Simulation summary

With r²SCAN, we obtain for AgGaSeTe (P4mm) (remark: doubtful: it includes the strain energy of another functional's geometry) an energy of formation of 0.1 eV per atom.
With GGA-PBE, we obtain for InP (P63/mmc) an energy of formation of 0.1 eV per atom. Measurements on InP (F-43m) find a formation enthalpy of -88.7 kJ/mol, or -0.46 eV/atom (298 K).
With PW91, we obtain for trigonal NiCoRuSi6 (No. 156) an energy of formation of -0.3 eV per atom.
Calculations on Mo2S2SeTe (P3m1) with GGA-PBE (remark: doubtful: it includes the strain energy of another functional's geometry) yield an energy of formation of -0.6 eV per atom.
With r²SCAN, we obtain for LiWO3 (Pm-3m) an energy of formation of -2.2 eV per atom.
With GGA-PBE, we obtain for orthorhombic Mo2WSi6 (No. 21) an energy of formation of -0.4 eV per atom.
Calculations on HfNb2TiSi8 (Amm2) with GGA-PBEsol yield an energy of formation of -0.6 eV per atom.
With GGA-PBE, we obtain for orthorhombic Co2MoTiSi2 (No. 31) an energy of formation of -0.7 eV per atom.
With PBE+U, we obtain for monoclinic CoCaF5 (No. 15) an energy of formation of -3.1 eV per atom.
With GGA-PBE, we obtain for B2 RuAl (No. 221) an energy of formation of -0.6 eV per atom. When it is measured, the formation enthalpy is -124.1 kJ/mol, or -0.6431 eV/atom (powder, direct synthesis calorimetry).
With SevenNet-0 (machine-learned potential), we obtain for orthorhombic ordered Pd2Ge0.5Si0.5 (No. 31) an energy of formation of -0.6 eV per atom.
With MACE-MPA-0 (machine-learned potential), we obtain for rhombohedral TiMg2GeO6 (No. 146) an energy of formation of -2.7 eV per atom.
Calculations on orthorhombic NbZr2HfO8 (No. 25) with GGA-PBEsol yield an energy of formation of -3.3 eV per atom.
Calculations on trigonal ordered Si0.125Ge0.875 (No. 156) with vdW-DF2 yield an energy of formation of 0.0 eV per atom.
With PET-OMat-S (machine-learned potential), we obtain for rhombohedral In2Sc5N7 (No. 166) an energy of formation of -1.3 eV per atom.
With MACE-MPA-0 (machine-learned potential), we obtain for monoclinic Y3LaSi6N8O6 (No. 8) an energy of formation of -2.2 eV per atom.